Ba3Cd2Sb4 (space group No. 12), (010) surface, 4.9 Å film by PET-OMat-S (machine-learned potential) => surface energy per unit area 0.43 J/m2
ZnSnSb2 (zinc tin antimonide) (space group No. 122), Te_Sb, 1 in 16 by r2SCAN => ⟨d⟩ from the doped site to its 4 NNs 2.845 Å, volume change per atom 1.299 %
YInAlN3 (space group No. 8) by SevenNet-0 (machine-learned potential) => isotropic shear modulus μ (Hill approximation) 48.70 GPa, VRH Young's modulus 130.0 GPa, maximum zone-centre vibrational frequency of the computational cell 637.2 cm⁻¹, Hill-averaged Poisson ratio 0.334, polycrystalline P-wave velocity 6.185 km/s, isotropic aggregate VS 3.086 km/s
InGa3Al2N6 (space group Cm), neutral Al vacancy (site 2 of 2), 36-atom cell, from the pure elements by MACE-MPA-0+D3(BJ) (machine-learned potential) => formation energy E_f 8.66 eV
α-tin(II) selenide (space group No. 62), 2D sheet, 3 layers by SCAN => E_vac − E_CBM 3.62 eV [expt.: SnSe (orthorhombic (GeS-type, Pnma)): electron affinity = 4.03 eV ((100) face, photoemission plus optical absorption)]
ordered Ge1.5Si1.5N4 (space group No. 6), Si_N^0 (site 8 of 8), 28-atom cell by PBE+D3(BJ) (remark: doubtful: the moment doesn't fit the electron count, so bands are partly filled on this k-mesh) => total spin moment per cell 0.500 μB, largest on-site spin moment 0.214 μB
3C-aluminium nitride by GLLB-SC => theoretical band gap 6.00 eV [expt.: band gap = 5.34 eV (zinc blende, indirect)]
Al3GaSb3As (space group R3m) by PET-OMAD-S (machine-learned potential) => V/N 27.4 Å³/atom
cubic tungstic oxide, V_W^0, 32-atom cell, O-rich by PBEsol (remark: doubtful: it includes the strain energy of another functional's geometry) => formation energy E_f 9.82 eV
Si3N4, (0001) film, about 7 Å thick, with Sb for the outermost N by HSE06@PBE => E_vac − E_CBM 3.37 eV
Nb3W (space group No. 225), (110) surface, 9.2 Å film by PW91 => density of states within about 0.2 eV of the Fermi energy 1.071 states/eV per atom
InGa4AlN6 (space group No. 8) by PBE => V/N 12.2 Å³/atom
Ba2ZnTeO6 (space group I4/mmm), Y substituting for Ba, 1 in 6 by PBE => theoretical electronic gap between occupied and empty levels 0.000 eV
Mg3Al2Cd2 (space group No. 8) by PET-OMat-S (machine-learned potential) => E_f 0.01 eV/atom
ordered Sn0.5Ge0.5Se0.5Te0.5 (space group No. 160), V_Se^0, 28-atom cell by WC => theoretical largest gap near EF 0.265 eV, theoretical electronic gap between occupied and empty levels 0.032 eV
YCu (space group Pm-3m), (110) surface, 14.5 Å film by r2SCAN => surface energy per unit area 1.19 J/m2